Calculated properties

MnP-type NiSi, -2.4% equibiaxial strain in (001) by DFT (PBEsol) -> unit-cell parameter a 4.996 Å, lattice constant b 3.270 Å, cell length c 5.662 Å, density 6.232 g/cm^3, average distance from each atom to its closest neighbor 2.248 Å, smallest first-neighbour distance of nickel 2.248 Å; vs experiment: NiSi (Pnma): a = 5.186, b = 3.331, c = 5.625 Å (powder X-ray diffraction, on the paper's own axes); unstrained NiSi (Pnma): density = 5.927 g/cm³ (X-ray)
TiFeCoCu (space group P4mm, No. 99) by DFT (r2SCAN) (remark: doubtful) -> net magnetization 0.75 μ_B/atom
MgGeO₃ (space group I4/mcm, No. 140), at 2.5 GPa by DFT (PBE) (remark: doubtful) -> hole conductivity effective mass (directional harmonic mean) 2.094 m0
Zr3P2S3 (space group P-62m), -0.5% uniaxial strain along [0001] by LAK -> density of states within about 0.2 eV of the Fermi energy 0.144 states/eV per atom
ordered Ge₀.₅Si₂.₅N₄ (space group Pm, No. 6), under uniaxial strain of +1.6% in the [100] direction by DFT (PBE) -> d_max from Si to its first coordination shell 1.774 Å, mean transverse strain ε_trans -0.424 %
InGaAlSb₃ (space group P3m1, No. 156) by PET-MAD-S 1.6 (machine-learned potential) (remark: without LO-TO splitting) -> highest optical phonon frequency at Γ 313 cm^-1
GaAl3N4 (space group P-43m), at 4 GPa by PET-MAD-S 1.6 (machine-learned potential) -> volume 10.5 A^3/atom
fcc Al by MACE-MPA-0 (machine-learned potential) -> volume 16.5 A^3/atom; vs experiment: volume = 16.41 Å³/atom (diffraction)
LiVF₃ (space group R3̄, No. 148), -1% equibiaxial strain in (0001) by DFT (PBEsol) -> volume 10.0 A^3/atom
InAlO₃ (space group R3, No. 146), +2.25% equibiaxial strain in (0001) by DFT-LDA -> E_strained − E_unstrained 15.06 meV per atom, average in-plane stress (tensile positive) 9.811 GPa
ordered Mg₂Si₀.₅Ge₀.₅ (space group R3̄m, No. 166), +0.8% equibiaxial strain in (0001) by DFT (PBE) -> lowest zone-center optical phonon frequency (negative if imaginary) 95.74 cm^-1
GeSiO4 (space group Cmmm), -1.5% biaxial strain in the (001) plane by WC -> volume 8.5 A^3/atom